First-principles data

Cd5ZnP2BiAs (Amm2)
functional: HSE06 hybrid DFT
computed bandgap: 0.00 eV

CuPt-ordered GaInP₂
functional: HSE06@PBE
computed bandgap: 1.45 eV
measured: band gap = 1.8 eV (CuPt-ordered, 298 K, approximate, spontaneously ordered sample)

Au₄N₃Cl₃ (C2), [010] axis strained uniaxially by +3%
functional: DFT (PBEsol)
computed bandgap: 0.46 eV

GaIn₃TeSe₃ (P3m1), [11-20] axis strained uniaxially by -1%
functional: PBE0
computed bandgap: 1.72 eV

yttrium scandium indium nitride Y₆ScInN₈ (C2/m), (001) in-plane biaxial strain of +2%
functional: DFT (PBEsol)
computed bandgap: 0.45 eV

MoWS₂Se₂ (Cm), shear strain of +1.2% between the [010] and [001] directions
functional: PBE+D3(BJ)
computed bandgap: 0.75 eV
measured: MoWS2Se2 (alloy, P63/mmc): optical gap = 1.74 eV (nanostructure, UV-Vis absorbance)

zincblende ZnO, [111] axis strained uniaxially by -0.8%
functional: PBE+D3(BJ)
computed bandgap: 0.64 eV
measured: unstrained ZnO (zinc blende, F-43m): band gap = 3.27 eV

zincblende InP
functional: GW (G0W0 from PBE)
computed bandgap: 1.04 eV
measured: band gap = 1.35 eV (300 K)

Nb-Fe-Bi compound NbFeBi (F-43m), in the NbFeSb lattice
functional: DFT (PBEsol)
computed bandgap: 0.64 eV

scandium indium gallium oxide ScInGa₂O₆ (R3)
functional: mBJ
computed bandgap: 4.88 eV

tantalum tungsten carbide TaWC₂ (Pmm2)
functional: revTPSS
computed bandgap: 0.00 eV

Ge3SiO8 (C2), +0.8% biaxial strain in the (010) plane
functional: HSE06@PBE
computed bandgap: 5.49 eV

Sn2SSe3, sheet
functional: DFT (PBE)
computed bandgap: 0.77 eV

Mn-Ir-Al compound Mn₃Ir₂Al₃ (P-6m2), uniaxial [0001] strain of +2%, laterally clamped
functional: DFT (PBE)
computed bandgap: 0.00 eV

tin strontium hafnium oxide SnSrHf₂O₆ (Amm2)
functional: HSE06@PBE
computed bandgap: 4.50 eV

Ge₄Si (Imma), (001) in-plane biaxial strain of +3%
functional: DFT (PBE)
computed bandgap: 0.00 eV
measured: unstrained Ge0.8Si0.2 (diamond, random alloy, Fd-3m): band gap = 0.85 eV (300 K)

Zn₂SSe (P3m1)
functional: WC
computed bandgap: 1.18 eV

Mo2SeS3, sheet, +1.6% uniaxial strain along a shortest lattice vector
functional: HSE06@PBE
computed bandgap: 2.17 eV

wurtzite LaN
functional: DFT-LDA
computed bandgap: 1.00 eV

L11 CuPt (R-3m), [0001] axis strained uniaxially by -1%
functional: LDA (VWN)
computed bandgap: 0.00 eV

hafnium oxide HfO₂ (Pa-3)
functional: HSE06@PBE
computed bandgap: 5.78 eV
measured: HfO2 (phase not stated): band gap = 5.55 eV

PtCoB2 (P21/m)
functional: DFT-LDA
computed bandgap: 0.00 eV

Ge5SiN8 (I-4), -1% biaxial strain in the (001) plane
functional: HSE06@PBE
computed bandgap: 3.90 eV

manganese iron nickel phosphide MnFeNi₂P₂ (Pmn2₁), (001) in-plane biaxial strain of +2%
functional: DFT (PBEsol)
computed bandgap: 0.00 eV

lithium silver selenide LiAgSe (P4/nmm), (001) in-plane biaxial strain of +1%
functional: PBE0
computed bandgap: 1.79 eV

Sn₂GeSiO₈ (I-4)
functional: PBEsol+D3
computed bandgap: 1.41 eV

lead zirconium titanium oxide Pb₂ZrTiO₆ (I4mm), (001)-plane biaxial strain: -2.4%, cell clamped out of plane
functional: DFT-LDA
computed bandgap: 2.11 eV

hafnium vanadium oxide HfVO₄ (I-4m2), without spin polarization
functional: RPBE
computed bandgap: 0.00 eV

w-BN (P6₃mc)
functional: DFT (PBE)
computed bandgap: 5.21 eV
measured: BN (hexagonal, P63/mmc): band gap = 5.97 eV (single crystal)

GeSi₂N₄ (Pm), (100) in-plane biaxial strain of -0.8%
functional: DFT (PBE)
computed bandgap: 3.50 eV

CaCl2-type CaBr2 (Pnnm), +0.5% uniaxial strain along [010]
functional: HSE06@PBE
computed bandgap: 5.95 eV

Ta-Zn compound TaZn₂ (Fd-3m), uniaxial [111] strain of +1%, laterally clamped
functional: LDA (VWN)
computed bandgap: 0.00 eV